- WP(11-20) in P-6m2, #187, 6.4 Å thick layer: PBEsol electron work function 4.68 eV
- Bi2Ni(001) in C2/m, #12, 10.9 Å thick layer: LDA (remark: doubtful: it includes the strain energy of another functional's geometry) surface energy 0.50 J/m^2
- WC-type MoN in P-6m2: r2SCAN DOS within ~0.2 eV of E_F 0.517 states/eV per atom, mean carrier speed at the Fermi energy 6.587 10⁵ m/s
- Be2CaGe2 in Cmme, #67, substitutional Al impurity at the Be site (4-fold site), 1 out of 12: revPBE (remark: doubtful: it includes the strain energy of another functional's geometry) substitution energy E_sub 0.00 eV
- Pt3IrGeSi3 in Pm, #6: revPBE DOS within ~0.4 eV of E_F 0.244 states/eV per atom
- TiGeO4(010) in Cmmm, #65, 16.3 Å thick layer: PBE conduction band minimum below the vacuum level 6.56 eV
- WB in C2/c, #15, neutral O interstitial defect, 32 atoms/cell: r²SCAN+rVV10 DOS within ~0.4 eV of E_F 0.285 states/eV per atom
- SnCs2GeCl6 in P4/mmm, #123: PBE+D3 orientationally averaged effective hole mass (harmonic average) 0.094 mₑ
- ordered Hf0.75Zr0.25Se2 in P-3m1, #164, two-dimensional (2D) nanosheet, 1 ML: PBE+D3(BJ) effective mass of electrons 0.30 mₑ
- WCrS2Se2 in P3m1, As substituting for S (next to 3 Cr), under -2% of biaxial strain in the (0001) plane, 1 in 8: LDA (remark: doubtful) total magnetic moment per cell 0.000 μB, maximum spin magnetic moment on a single atom 0.000 μB
- chalcopyrite ZnGeAs2(110), 8.1 Å thick layer: PBE E_vac − E_VBM 4.95 eV
- InBPAs(11-20) in P3m1, #156, 7.4 Å thick layer: PBEsol surface energy 0.32 J/m^2
- Al2Ga2AsP3 in Fmm2, #42: PBEsol unit cell dimension a 7.790 Å, b 7.799 Å, lattice constant c 11.00 Å
- α-TiBr3, substitutional Mn impurity at the Ti site, dopant: Mn, 25%: rev-vdW-DF2 total magnetic moment per cell 7 μB, maximum spin magnetic moment on a single atom 4.270 μB
- TiSrO3 in P4mm, #99, neutral Li interstitial defect, 40 atoms/cell: PBE largest displacement of a host atom 0.418 Å
- ordered AlP0.5Sb0.5(11-20) in P3m1, #156, 6.1 Å thick layer: PBE+D3(BJ) calculated band gap 0.51 eV
- ordered Ge0.5Sn0.5O2(010) in Cmmm, #65, 6.6 Å thick layer: HSE06@PBE conduction band minimum below the vacuum level 6.19 eV
- GaAlIn2O6 in R3, #146, neutral Ga-on-In antisite defect (site 2 of 2), 40 atoms/cell: PBEsol mean radial displacement of the defect's first coordination shell (positive outward) -0.112 Å, largest displacement of a host atom 0.163 Å
- CuLiClBr(11-20) in P3m1, #156, 9.7 Å thick layer: PBEsol surface energy 0.10 J/m^2
- AlInS3 in Cm, #8, two-dimensional (2D) nanosheet, thickness of 2 layers: revPBE+D3(BJ) (remark: doubtful) conduction band minimum below the vacuum level 5.23 eV
- zinc-blende GaSb in F-43m, #216: PBEsol (remark: doubtful: the smearing may have much effect on the result) G_Hill 29.04 GPa, E_VRH 72.18 GPa, stiffness matrix element C11 74.76 GPa, stiffness matrix element C12 32.84 GPa, stiffness matrix element C44 36.12 GPa, Hill-averaged Poisson ratio 0.243; vs experiment: shear modulus = 34.2 GPa (isotropic average of measured elastic constants), Young's modulus = 88 GPa (zincblende, isotropic polycrystal average), C11 = 88.39 GPa (298 K, ultrasonic wave velocities), C12 = 40.27 GPa, C44 = 43.3 GPa (cubic, 298 K), Poisson's ratio = 0.3 (sphalerite)
- Zr5AuSn3 in P63/mcm: r²SCAN+rVV10+SOC formation enthalpy -0.70 eV atom⁻¹
- β-Ga2O3 in C2/m: LDA shortest interatomic contact 1.825 Å
- ordered Sn0.125Ge0.875 in I-42m, #121, neutral Ge vacancy defect (site 3 of 3), in the tin-rich limit, using a cell of 32 atoms: PBE defect formation energy 2.19 eV
- cubic Hf3N4, neutral N self-interstitial, in the nitrogen-rich limit, using a cell of 28 atoms: PBE (remark: doubtful: it includes the strain energy of another functional's geometry) defect formation energy 4.33 eV
- B4 MgO: PBEsol unit cell dimension a 3.301 Å, lattice constant c 5.014 Å, ρ_calc 2.829 g/cm3, ⟨d_NN⟩ 1.974 Å, shortest interatomic contact 1.974 Å; vs experiment: MgO (rock salt, Fm-3m): density = 3.579 g/cm³ (293 K, bulk density)
- VNbC in P3m1, #156: vdW-DF-cx calculated band gap 0.00 eV
- Sc4Ir7Si6 in Im-3m, neutral Ir vacancy (6-fold site), 34-atom cell: r2SCAN DOS within ~0.4 eV of E_F 0.442 states/eV per atom
- GaIn4PAs4(100) in I-4m2, #119, 8.4 Å thick layer: LDA (remark: doubtful: it includes the strain energy of another functional's geometry) surface energy 0.67 J/m^2
- Ti2SrBaO6 in Cm, #8: HSEsol calculated band gap 3.32 eV; vs experiment: Ti2SrBaO6 (alloy, Pm-3m): band gap = 3.46 eV (film, optical absorption edge)
- Al3In3SbP2As3 in P31m, #157, substitutional Ga impurity at the Al site, 1 out of 9: r²SCAN+SOC (remark: doubtful: it includes the strain energy of another functional's geometry) substitution energy E_sub 0.39 eV
- Sb2S3 in C2/m, #12, two-dimensional (2D) nanosheet, 1 ML: PBE+D3(BJ) cleavage energy 0.31 J/m^2